Simulation summary

strontium manganese antimonide (SrMnSb2) (P4/nmm) (ε_biax = +0.75% in the (001) plane) was studied in PET-OMat-S (machine-learned potential), where its cell volume per atom equals 27.8 Å^3/atom.
hafnium cobalt palladium silicide (Hf3Co2Pd2Si5) (Pmm2) was studied in BEEF-vdW, where its cell volume per atom equals 16.7 Å^3/atom.
C8H6BrN3O2 (P-1) was studied in PET-MAD-S 1.6+D3(BJ) (machine-learned potential), where its cell volume per atom equals 10.8 Å^3/atom. In experiments on C8H6BrN3O2 (P-1), the volume is 11.27 Å³/atom (298 K, diffraction).
Sn4Si9C (Cm) (+0.8% uniaxial strain parallel to [001]) was studied in HISS+SOC, where its cell volume per atom equals 21.4 Å^3/atom.
C14H4F6N4 (P-1) was studied in PBEsol+D3, where its cell volume per atom equals 10.4 Å^3/atom. As measured, it has a volume of 11.05 Å³/atom (100 K, diffraction).
barium strontium zirconium oxide (BaSrZr2O6) (Imm2) was studied in PET-MAD-S 1.6 (machine-learned potential), where its cell volume per atom equals 14.4 Å^3/atom.
niobium sulfide (NbS) (P-6m2) (+1.5% uniaxial strain parallel to [1-100]) was studied in HSE06, where its cell volume per atom equals 15.4 Å^3/atom. Experiment gives unstrained NbS (P-6m2) a volume of 15.55 Å³/atom (diffraction).
Within r²SCAN, wurtzite InP (P63mc) is found to have a cell volume per atom of 25.7 Å^3/atom. Experimentally, InP (F-43m) has a volume of 25.27 Å³/atom (diffraction).
gadolinium copper oxide (GdCu2O4) (I41/a) was studied in r²SCAN, where its cell volume per atom equals 11.1 Å^3/atom.
Within EAM (force field), intermetallic Ni3Fe (Pmmn) (ε_biax = -1% in the (001) plane) is found to have a cell volume per atom of 11.0 Å^3/atom. Experimentally, unstrained Ni3Fe (Pm-3m) has a volume of 11.14 Å³/atom (diffraction).
Nb5S2 (I4/mmm) was studied in vdW-DF-C09, where its cell volume per atom equals 16.7 Å^3/atom.
Within PET-OMat-S (machine-learned potential), magnesium vanadium nitride (MgVN2) (P63/mmc) is found to have a cell volume per atom of 9.2 Å^3/atom.
Within r²SCAN, strontium magnesium titanium oxide (SrMg2Ti2O7) (Cm) (Cm ordered phase, 50% dissimilar pairs) is found to have a cell volume per atom of 11.3 Å^3/atom.
HfZrSn2Se8 (P-1) was studied in rVV10, where its cell volume per atom equals 27.1 Å^3/atom.
Within r²SCAN, intermetallic Mn4Co3Fe (P4/mmm) (remark: doubtful) is found to have a cell volume per atom of 11.6 Å^3/atom.
intermetallic NbRu5Al4 (P4/mmm) (at p = 6 GPa) was studied in PBEsol, where its cell volume per atom equals 13.4 Å^3/atom.
Within MACE-MPA-0 (machine-learned potential), intermetallic PdAu2In (P3m1) (-2.25% uniaxial strain parallel to [11-20]) is found to have a cell volume per atom of 18.7 Å^3/atom.
Ga7As6Sb (R3m) (ε_biax = +1% in the (0001) plane) was studied in PBEsol, where its cell volume per atom equals 23.9 Å^3/atom.
intermetallic CoPtCuAl5 (P4mm) was studied in r²SCAN, where its cell volume per atom equals 13.8 Å^3/atom.
C10H12P2O4 (P-1) (at p = 2 GPa) was studied in rVV10, where its cell volume per atom equals 9.3 Å^3/atom.
Tl3SeO4F (I4/mcm) was studied in r²SCAN, where its cell volume per atom equals 18.7 Å^3/atom.
Within SevenNet-0 (machine-learned potential), osmium thallium bromide (OsTlBr6) (R-3m) (-0.75% uniaxial strain parallel to [11-20]) is found to have a cell volume per atom of 35.3 Å^3/atom.
TcF6 (R-3) (at 1 GPa) was studied in rVV10, where its cell volume per atom equals 12.9 Å^3/atom.
intermetallic Co5Cu (P2/m) (ε_biax = -3% in the (010) plane) was studied in PBEsol, where its cell volume per atom equals 10.2 Å^3/atom.
Within PET-OMat-S (machine-learned potential), yttrium manganese tin silicide (YMn2SnSi) (I4mm) (+1% uniaxial strain parallel to [110]) is found to have a cell volume per atom of 18.2 Å^3/atom.
intermetallic PdSn3 (Cmce) was studied in SevenNet-0 (machine-learned potential), where its cell volume per atom equals 23.8 Å^3/atom. Experiment gives it a volume of 22.60 Å³/atom (diffraction).
Within PET-OMat-S (machine-learned potential), Cu2ZnSnSe4 (Pmn21) is found to have a cell volume per atom of 23.9 Å^3/atom. Experimentally, Cu2ZnSnSe4 (I-42m) has a volume of 22.93 Å³/atom (diffraction).
intermetallic Nb8Rh (Fmmm) was studied in MACE-MPA-0 (machine-learned potential), where its cell volume per atom equals 17.7 Å^3/atom.
Within r²SCAN, intermetallic FeRh4Zn2Sn (P4/mmm) is found to have a cell volume per atom of 14.1 Å^3/atom.
CuLu3GeS7 (P63) (at p = 7.5 GPa) was studied in PBEsol, where its cell volume per atom equals 17.4 Å^3/atom.
Within PET-OMat-S (machine-learned potential), intermetallic Ni5Pd (P4/mmm) is found to have a cell volume per atom of 11.6 Å^3/atom.
Within rVV10, VZrS2Se2 (P-6m2) is found to have a cell volume per atom of 22.0 Å^3/atom.